Computed values

hexagonal titanium aluminide (TiAl) (P-6m2), at 12 GPa | AM05 | volume per atom 14.8 Å^3/atom
orthorhombic ordered W0.5Mo0.5 (Cmmm) | WC | volume per atom 15.6 Å^3/atom
trigonal Ga5AlAs5P (P3m1) | MACE-MPA-0 (machine-learned potential) | Hill-averaged shear modulus GH 34.67 GPa | Hill-averaged Young's modulus 89.79 GPa | stiffness matrix element C11 120.7 GPa | stiffness matrix element C12 54.41 GPa | stiffness matrix element C13 38.45 GPa | stiffness matrix element C33 153.8 GPa
InSbTe3, 2D sheet, -2% uniaxial strain along a shortest lattice vector | GGA-PBE (remark: doubtful: the cells may differ in a second way, such as a distortion that only some of them made, so their differences needn't come from the stated change) | electron affinity χ 4.54 eV
platinum (Pt) | GGA-PBEsol | volume per atom 15.0 Å^3/atom; vs experiment: volume 15.08 Å³/atom (diffraction)
alpha-Sn (Fd-3m) | r²SCAN | E − Eβ-Sn -122.8 meV per atom
monoclinic silica (SiO2) (C2/c) | GGA-PBE | volume per atom 15.6 Å^3/atom; vs experiment: volume 17.22 Å³/atom (diffraction)
NiAs-type iron(II) oxide, +4.5% uniaxial strain along [11-20] | GGA-PBE | volume per atom 9.8 Å^3/atom; vs experiment: unstrained FeO (R-3m): volume 10.07 Å³/atom (8 K, diffraction)
ordered In0.5Ga0.5Se, 2D sheet | GGA-PBE | lattice parameter a 3.939 angstrom | ⟨dNN⟩ 2.592 angstrom | thickness between the outermost atoms 5.125 angstrom
trigonal Pb4Bi2O9 (P-3m1), on the lattice of Pb4Nb2O9 | GGA-PBE | ⟨dNN⟩ 2.253 angstrom | avg. NN distance at the Bi site (3 neighbors) 2.069 angstrom
monoclinic chromium(II) bromide (CrBr2) (C2/m) | PBEsol0 (remark: not the ground state) | computed E_gap 3.31 eV
monoclinic ordered ReSe0.75Te1.25 (Pm) | r²SCAN+D3(BJ) | D_calc 9.567 g/cm3 | ⟨dNN⟩ 2.602 angstrom | lattice parameter a 6.059 angstrom | lattice parameter b 3.387 angstrom | unit-cell parameter c 13.71 angstrom | angle between the a and c axes of the conventional cell 91.52 deg